Simulation summary

1. Rb3VTe4 in I-43m: GW (G0W0 from r²SCAN) calculated E$_{gap}$ 2.27 eV
2. CuPt-ordered GaP$_{0.5}$As$_{0.5}$ in R3m, pressure: 1 GPa: LDA calculated E$_{gap}$ 0.99 eV [experimental value: GaP0.5As0.5 (alloy, F-43m) at ambient pressure: band gap 2.0 eV (300 K)]
3. Pt$_{3}$AgCu$_{4}$In$_{4}$ in P3m1: AM05 calculated E$_{gap}$ 0.00 eV
4. Hf2TaCo9 in R-3m: LDA calculated E$_{gap}$ 0.00 eV
5. ordered Sc$_{2}$Si$_{0.5}$Ge$_{0.5}$Te in P2/m: HSEsol calculated E$_{gap}$ 0.00 eV
6. GeTi$_{4}$S$_{7}$Se$_{3}$ in P3m1: r2SCAN calculated E$_{gap}$ 0.00 eV
7. Ta3Nb2C5 in Immm, +2.25% biaxial strain in the (010) plane: HSE06 calculated E$_{gap}$ 0.00 eV
8. C$_{6}$H$_{14}$P$_{4}$O$_{4}$Te$_{2}$ in P$\bar{1}$, biaxially strained by +2.4% in the (001) plane, cell otherwise fixed: DD-r²SCANH calculated E$_{gap}$ 1.77 eV